ordered Hg0.4Cd0.4Zn0.2Te (space group C2) by r2SCAN+rVV10 → volume 33.2 Å³ per atom
Sr5Al6 (space group P-6m2) by r²SCAN → volume 28.9 Å³ per atom
Rb2MnF4 (space group I4/mmm) by r2SCAN+U → volume 17.8 Å³ per atom
Cu9Mn3Pr2Sb7 (space group P-6) by r²SCAN → volume 19.0 Å³ per atom
CoNb4Te4 (space group Pbam) by r2SCAN+rVV10 → volume 26.0 Å³ per atom
Pd4Ni2As3 (space group Amm2) by r²SCAN → volume 14.4 Å³ per atom
Ca2ScSbO6 (space group P21/c) by r²SCAN → volume 12.2 Å³ per atom
HoNd3O6 (space group R-3) by HSE06 → volume 16.5 Å³ per atom
Bi2Fe4O9 (space group Pbam) by HSE06 → volume 13.7 Å³ per atom; vs observed: volume 13.34 Å³/atom (diffraction)
Zr2BN (space group R-3m) by r²SCAN → volume 13.3 Å³ per atom
scheelite WSrO4 (space group I41/a) by HSE06 → volume 14.8 Å³ per atom
AlSr3Sb3 (space group Cmce) by LDA → volume 32.2 Å³ per atom
FeO (space group C2/m) by HSE06 → volume 10.2 Å³ per atom; vs observed: FeO (R-3m): volume 10.05 Å³/atom (10 K, diffraction)
RuSi2 (space group Cmce) by r²SCAN → volume 13.9 Å³ per atom
Li3AsO4 (space group Pmn21) by r²SCAN → volume 10.4 Å³ per atom
ordered HgSe0.5S0.5 (space group P-4m2) by r²SCAN → volume 27.8 Å³ per atom
AlSc3C2 (space group P63/mmc) by r²SCAN → volume 16.4 Å³ per atom
NiLu (space group Pnma) by r2SCAN+rVV10 → volume 18.1 Å³ per atom
Re3Fe (space group I4/mmm) by r²SCAN → volume 14.0 Å³ per atom
GaZnPS (space group P3m1) by r²SCAN → volume 20.0 Å³ per atom
Al6AuY2Ge4 (space group R-3m) by r²SCAN → volume 20.1 Å³ per atom
Hg2CuBS4 (space group I-4) by r2SCAN+rVV10 → volume 19.0 Å³ per atom
ordered Mg0.25Cd0.5Zn0.25Se (space group I-42m) by r2SCAN+rVV10 → volume 26.2 Å³ per atom
GeSiSe3 (space group C2/m) by r2SCAN+D4 → volume 25.5 Å³ per atom